According to r2SCAN+rVV10 with HSE06 band edges, the tetragonal MgF2(110)/rhombohedral Bi2GeTe4(0001) interface has a VBO (MgF2 − Bi2GeTe4) of -6.09 eV and a CBO (MgF2 − Bi2GeTe4) of 3.20 eV.
According to DFT-r2SCAN, AuCu3-type YSn3 has a ΔE_f of -0.40 eV atom⁻¹. When it is measured, the formation enthalpy is -209.2 kJ/mol (calorimetry).
At the r2SCAN+rVV10 with HSE06 band edges level, a Ta(110) coating on lithium niobate-type LiTaO3(10−10) shows a Φ_Bn of 0.753 eV.
According to r2SCAN+rVV10 with HSE06 band edges, the cubic ErNiSb(100)/tetragonal SnO(001) interface (remark: 4f levels left out) has a VBO (ErNiSb − SnO) of 0.400 eV and a CBO (ErNiSb − SnO) of 0.555 eV.
At the r2SCAN with HSE06 band edges level, K on InAlAs2(001) (remark: this method failed a lab check: a barrier's change between two contacts on one III–V crystal; this method failed a lab check: a barrier's change between two nitrides or other such compounds on Si or Ge) shows a Φ_Bn of 0.755 eV and a Φ_Bp of 0.605 eV.
At the r2SCAN+rVV10 with HSE06 band edges level, the tetragonal NdOBr(001)/orthorhombic perovskite BaTiO3(100) interface (remark: 4f levels left out) shows a VBO (NdOBr − BaTiO3) of -1.04 eV and a CBO (NdOBr − BaTiO3) of 0.938 eV.
At the DFT-r2SCAN level, Mn4Fe3Al in R-3m (remark: the crystal is unstable) shows an exothermicity of the reaction with Mg(s) of 0.44 eV per Mg atom.
At the r2SCAN+rVV10 level, the Pt3Sn(111)/single-layer HfSe2 junction shows an unrelaxed work of adhesion of 0.839 J/m^2, an interlayer distance of 2.61 angstrom, a work function Φ of the contact of 5.25 eV and a vacuum level change (sheet-covered minus bare surface) of -0.354 eV.
According to r2SCAN+rVV10, the monoclinic NbAs2(20-1)/body-centered cubic W(110) interface has a work of separation of 3.63 J/m^2, a shortest nearest-neighbor distance across the interface of 2.44 angstrom and a V_CPD of 0.121 eV.
According to r2SCAN+rVV10 with HSE06 band edges, the cubic NaCl(100)/tetragonal Nd2O2Te(102) interface (remark: 4f levels left out) has a VBO (NaCl − Nd2O2Te) of -3.99 eV and a CBO (NaCl − Nd2O2Te) of 0.519 eV.
At the r2SCAN+rVV10 level, MoSeS on SnS shows an interlayer adhesion energy of 19.8 meV/Å², an interlayer distance of 3.28 angstrom and an interfacial dipole of 0.216 eV.
According to r2SCAN+rVV10, the tetragonal La2O2Te(101)/cubic GaAs(111)A interface, coincidence cell 3 has a work of separation of 0.837 J/m^2, a shortest nearest-neighbor distance across the interface of 2.00 angstrom and an interfacial dipole of -2.41 eV.
At the r2SCAN+rVV10 level, the tetragonal Hf2Ge(112)/hcp Er(0001) interface shows a work of separation of 3.04 J/m^2, a shortest nearest-neighbor distance across the interface of 2.82 angstrom and a V_CPD of 0.316 eV.
According to r2SCAN+rVV10, the face-centered cubic Pb(111)/hexagonal Tc(0001) interface has a work of separation of 2.30 J/m^2, a shortest nearest-neighbor distance across the interface of 2.77 angstrom and a V_CPD of -1.01 eV.
According to r2SCAN+rVV10, the cubic Nb3Sn(111)/rhombohedral Bi2Te2S(0001) interface has a shortest nearest-neighbor distance across the interface of 2.83 angstrom and an interfacial dipole of -1.41 eV.
At the r2SCAN+rVV10 with HSE06 band edges level, the SnSe(100) (Pnma)/cubic InP(110) interface shows a VBO (SnSe − InP) of 0.313 eV and a CBO (SnSe − InP) of -0.0862 eV.
At the r2SCAN+rVV10 with HSE06 band edges level, C2/c Bi2Se3O10(100) on Fm-3m MgS(100) shows a VBO (Bi2Se3O10 − MgS) of -2.50 eV and a CBO (Bi2Se3O10 − MgS) of -1.64 eV.
At the DFT-r2SCAN level, amorphous SiO2/HfO2 with an oxide layer of 50% Sr and 50% Tb (remark: a learned potential made the glass) shows a threshold voltage shift of -0.758 V, a thickness increment Δt of 2.56 angstrom and a ΔE per cation vs. crystalline oxide of -0.640 eV.
At the r2SCAN+rVV10 with HSE06 band edges level, the Cr(110)/single-layer ZrS2 junction (remark: the sheet didn't stay whole; this method failed a lab check: a barrier's change between two contacts, against spectra) shows a Φ_Bn of 0.669 eV and a Φ_Bp of 1.32 eV.
At the HSE06 with spin–orbit coupling level, In0.625Al0.375Sb/In0.75Al0.25Sb on InSb(001) shows a CBO (In0.75Al0.25Sb − In0.625Al0.375Sb) of -0.125 eV, a VBO (In0.625Al0.375Sb − In0.75Al0.25Sb) of -0.0168 eV, a calculated energy gap of In0.625Al0.375Sb of 0.528 eV and a calculated energy gap of In0.75Al0.25Sb of 0.387 eV.
At the r2SCAN+rVV10 level, the cubic NaCl(100)/tetragonal PbClF(001) interface shows a work of separation of 0.481 J/m^2, a shortest nearest-neighbor distance across the interface of 2.67 angstrom and an interfacial dipole of -0.621 eV.
According to r2SCAN+rVV10, Zn(0001) on Hf-ended SrHfO3(101) (orthorhombic perovskite structure) (remark: this method failed a lab check: a work of adhesion's change between two substrates) has a work of separation of 0.850 J/m^2, a work of adhesion (capped at twice the metal surface energy) of 0.851 J/m^2 and an equilibrium contact angle of 61.7 degrees.
According to r2SCAN+rVV10, the 3C-Ag(100)/matlockite-type BaHBr(001) interface has a shortest nearest-neighbor distance across the interface of 3.08 angstrom and an interfacial dipole of 0.374 eV.
According to HSE06 with spin–orbit coupling, the In0.125Al0.4375Ga0.4375N/AlxGa1−xN (x = 0.125) heterojunction, (0001) orientation, at the in-plane lattice constant of GaN has a CBO (Al0.125Ga0.875N − In0.125Al0.4375Ga0.4375N) of 0.0195 eV, a calculated energy gap of In0.125Al0.4375Ga0.4375N of 3.55 eV and a calculated energy gap of Al0.125Ga0.875N of 3.47 eV.